DFT results

PBEsol gives cubic Rb2Se (external pressure of 0.5 GPa) a volume of 40.6 Å³ per atom. Measurements on Rb2Se (Fm-3m) at ambient pressure find a volume of 42.97 Å³/atom (diffraction). PET-MAD-S 1.6 (machine-learned potential) gives V [Im-3m] (+1% biaxial strain in the (001) plane, other dimensions held) an energy relative to the unstrained cell of 2.270 meV/atom and a mean in-plane stress, positive in tension of 2.691 GPa. PBEsol gives PtCuAl2 [No. 10] a volume of 13.9 Å³ per atom. PET-OMAD-S (machine-learned potential) predicts that Pt6ZnSn [No. 225] has a volume of 15.3 Å³ per atom.